DFT results

Formula & Space group & System & measured & Functional & Remark & Result \\
\hline
Mg2SnSiN4 & I-4 & under biaxial strain of -1% in the (001) plane & - & SevenNet-l3i5 (machine-learned potential) & - & V/N 12.4 Å3/atom \\
NiMgZn2 & P4/mmm & - & - & revTPSS & doubtful & Fermi velocity averaged over the Fermi surface 6.947 10⁵ m/s \\
perovskite GdScO3 & - & +0.8% uniaxial deformation along [010] & - & r2SCAN meta-GGA & - & CBM effective mass 2.21 m_0 \\
NaLiS2 & P63/mmc & - & - & MS2 & doubtful: it includes the strain energy of another functional's geometry & relative energy taking the P3m1 atomic ordering with 50% unlike-species pairs as zero 25.21 meV atom⁻¹ \\
CaGa2 & P63/mmc & - & - & optB88-vdW & - & DOS within ~0.4 eV of E_F 0.160 states/eV per atom; frequency of the highest optical mode at Γ in the computed cell 250.7 cm^-1 \\
Ca2ScNbO6 & P4/mmm & - & - & HSE06 hybrid DFT & - & theoretical band gap 2.66 eV \\
Ti4IrCu3 & P4/mmm & - & - & DFT-LDA & - & DOS within ~0.2 eV of E_F 1.165 states/eV per atom \\
cubic Rb2MnF6 & - & under biaxial strain of +0.8% in the (111) plane & - & PET-OMat-S+D3(BJ) (machine-learned potential) & - & E_strained − E_unstrained 0.191 meV atom⁻¹; average in-plane normal stress (+ tensile, − compressive) 0.222 GPa \\
Li2NiAlO4 & C2/m & +0.75% biaxial strain in the (001) plane & - & DFT (PBE) & - & theoretical band gap 0.00 eV \\
Mg9Er2Mn4Pb8 & Cm & - & - & DFT (PBE) & - & formation energy from the elements 0.13 eV/atom \\
ZrNb3 & Cmmm & biaxially strained by +2.4% in the (001) plane, cell otherwise fixed & - & PET-OMat-S (machine-learned potential) & - & E_strained − E_unstrained 18.80 meV atom⁻¹; average in-plane normal stress (+ tensile, − compressive) 6.193 GPa \\
HgCdSe2 & P3m1 & sheared by +4.5% between the [1-100] and [0001] axes & - & DFT (PBEsol) & - & E_strained − E_unstrained 2.104 meV atom⁻¹; shearing stress 0.524 GPa \\
Ti4Pd7Ge6 & Im-3m & - & - & DFT (PBEsol) & - & V/N 15.4 Å3/atom \\
InGa2N3 & P3m1 & +2% biaxial strain in the (0001) plane & - & DFT (PBEsol) & - & V/N 13.0 Å3/atom \\
InCuO & Pma2 & - & - & SevenNet-0 (machine-learned potential) & - & V/N 17.4 Å3/atom \\
CoCuGeSi & Pm & -0.8% uniaxial deformation along [010] & - & DFT (PBE) & - & DOS within ~0.2 eV of E_F 0.353 states/eV per atom; E_strained − E_unstrained 0.232 meV atom⁻¹; tension-positive uniaxial stress -0.607 GPa \\
gamma-CuI & F-43m & under biaxial strain of -2.25% in the (111) plane & unstrained CuI (γ, F-43m): hole mass 1.4 m_e & r2SCAN meta-GGA & - & directionally averaged hole effective mass (harmonic mean) 0.527 m_0; E_strained − E_unstrained 7.076 meV atom⁻¹; average in-plane normal stress (+ tensile, − compressive) -1.819 GPa \\
SiO2 & C2/c & -4.5% strain along [010], no Poisson relaxation & - & PBEsol+D3(BJ) & doubtful & directionally averaged hole effective mass (harmonic mean) 3.352 m_0 \\
NaLiAl2O4 & Pc & -2% biaxial strain in the (100) plane & - & MACE-MPA-0 (machine-learned potential) & - & E_strained − E_unstrained 4.799 meV atom⁻¹; average in-plane normal stress (+ tensile, − compressive) -3.458 GPa \\
PdNiGe2 & Pmn21 & biaxially strained by +2.25% in the (001) plane, cell otherwise fixed & - & DFT (PBEsol) & - & DOS within ~0.2 eV of E_F 0.315 states/eV per atom; E_strained − E_unstrained 13.62 meV atom⁻¹; average in-plane normal stress (+ tensile, − compressive) 6.682 GPa \\
SnSiO4 & Pc & +1% biaxial strain in the (001) plane & - & r2SCAN meta-GGA & - & E_strained − E_unstrained 0.313 meV atom⁻¹; average in-plane normal stress (+ tensile, − compressive) 0.678 GPa \\
TaNbO5 & I4mm & - & - & PW91 & - & formation energy from the elements -2.71 eV/atom \\
4H-SiC & - & -1% uniaxial deformation along [11-20] & - & LAK & - & E_strained − E_unstrained 1.722 meV atom⁻¹; tension-positive uniaxial stress -5.220 GPa \\
CaPbSn2O6 & P4/mmm & - & - & DFT-LDA & - & formation energy from the elements -2.13 eV/atom \\
Sc2AlN3 & P-3m1 & +2% strain along [11-20], no Poisson relaxation & - & rVV10 & - & E_strained − E_unstrained 5.280 meV atom⁻¹; tension-positive uniaxial stress 7.781 GPa \\
TiO2 & Fm-3m & lattice fixed to that of ZrO2 & - & DFT (PBEsol) & - & mean nearest-neighbour distance 2.194 Å; average of the 8 shortest interatomic distances from the Ti site 2.194 Å \\
FeCo2Pt & Pmmm & - & - & PET-OMat-S (machine-learned potential) & - & formation energy from the elements -0.05 eV/atom \\
W2MoVS8 & Pmm2 & - & - & PBE+rVV10L & doubtful: it includes the strain energy of another functional's geometry & formation energy from the elements -0.92 eV/atom \\
NbP & Fm-3m & - & NbP (I41md): highest zone-centre phonon 391 cm⁻¹ (single crystal, Raman at room temperature) & DFT (PBE) & without LO-TO splitting & highest phonon wavenumber at q = 0 (without LO–TO splitting) 280 cm^-1 \\
MgZn5S4Te2 & P3m1 & - & - & DFT (PBEsol) & - & V/N 22.6 Å3/atom \\
Pb3Zr2O7 & I4/mmm & at p = 3 GPa & - & revPBE & - & CBM effective mass 0.42 m_0 \\
LaAgSeTe & R3m & - & - & RPBE & doubtful: it includes the strain energy of another functional's geometry & formation energy from the elements -1.06 eV/atom \\